Simulation summary

Within HSE06, HgAlBSnO6 (R3) is found to have a volume of 11.9 Å³ per atom.
Pd₂CoNiSb₈ (P1̄, #2) was studied in r²SCAN+rVV10, where its volume equals 21.4 Å³ per atom.
Within r²SCAN+SOC, ZrTaC₂ (P4/nmm, #129) is found to have a volume of 12.0 Å³ per atom.
Cd6Te5Se (I222) was studied in PBEsol, where its volume equals 29.4 Å³ per atom.
LiScPdGe (F4̄3m, #216) was studied in r2SCAN, where its volume equals 15.3 Å³ per atom.
Within r2SCAN, Cu₂Ge₃O₈ (C2/m, #12) (remark: not the ground state) is found to have a volume of 10.3 Å³ per atom.
Within PET-OMAD-S (machine-learned potential), Zn₂Hg₂SeTe₃ (Cm, #8) is found to have a volume of 29.7 Å³ per atom.
Within r2SCAN, RbCl₃ (P1̄, #2) is found to have a volume of 39.6 Å³ per atom.
Within PBEsol, CsCaSbCl₆ (P312, #149) is found to have a volume of 35.8 Å³ per atom.
Within EAM (force field), CoNiCu₆Al₄ (C2/m, #12) is found to have a volume of 13.4 Å³ per atom.
FeIr₃Zn₂ (Cmmm, #65) was studied in PBEsol, where its volume equals 13.3 Å³ per atom.
Ir₂S₃ (Pbcn, #60) was studied in PBEsol, where its volume equals 15.5 Å³ per atom.
Ru₃PtGa₄ (R3̄m, #166) was studied in r2SCAN, where its volume equals 13.7 Å³ per atom.
Fe₂NiGa (F4̄3m, #216) was studied in PBEsol, where its volume equals 11.4 Å³ per atom. When Fe2NiGa (Fm-3m) is measured, the volume is 12.07 Å³/atom (diffraction).
Bi₆Sb₄SeS (C2/m, #12) was studied in HSE06, where its volume equals 29.9 Å³ per atom.
Nb3Cu2 (I4/mmm) was studied in PET-MAD-S 1.6 (machine-learned potential), where its volume equals 15.7 Å³ per atom.
Within PBEsol, Pd₅CuBi (P4/mmm, #123) is found to have a volume of 16.5 Å³ per atom.
Pb₅S₂SeTe₂ (C2/m, #12) was studied in r2SCAN, where its volume equals 30.3 Å³ per atom.
TlKS (Pnma) was studied in PBEsol, where its volume equals 29.3 Å³ per atom.
LuLi2Ag3 (P-3m1) was studied in r2SCAN, where its volume equals 18.3 Å³ per atom.
Within SevenNet-l3i5 (machine-learned potential), Zr₈Ir₅RhCo₂ (Cm, #8) is found to have a volume of 18.1 Å³ per atom.
Within rev-vdW-DF2, CuAgBrCl₃ (P1, #1) is found to have a volume of 23.6 Å³ per atom.
Cd₄SeSPo₂ (I4̄, #82) was studied in HSE06, where its volume equals 32.4 Å³ per atom.
ordered PbS₀.₂₅Se₀.₇₅ (C2/m, #12) was studied in PBEsol, where its volume equals 27.6 Å³ per atom.
Zn₄Sn₃GeN₈ (P1, #1) was studied in PET-OMat-S+D3(BJ) (machine-learned potential), where its volume equals 13.1 Å³ per atom.
SrMoO₄ (P2₁/c, #14) was studied in r²SCAN+rVV10, where its volume equals 15.2 Å³ per atom. Measurements on SrMoO4 (I41/a) find a volume of 14.71 Å³/atom (diffraction).
Zr₂TaAu₂ (I4/mmm, #139) was studied in PET-MAD-S 1.6 (machine-learned potential), where its volume equals 19.5 Å³ per atom.
Within HSE06, MgZnCdS₂Se (Cc, #9) is found to have a volume of 23.6 Å³ per atom.
Within r2SCAN, Ta₃Cu₂AuZn₆ (Cmmm, #65) is found to have a volume of 14.7 Å³ per atom.
Within HSE06, Bi₃As₅Se₁₂ (Pm, #6) is found to have a volume of 28.7 Å³ per atom.
Within PET-MAD-S 1.6 (machine-learned potential), KPF₆ (R3̄, #148) is found to have a volume of 13.0 Å³ per atom. Measurements on KPF6 (Pa-3) find a volume of 14.32 Å³/atom (diffraction).
Within PBEsol, Cs2PdHgCl6 (I4/mmm) is found to have a volume of 28.8 Å³ per atom. When it is measured, the volume is 30.03 Å³/atom (diffraction).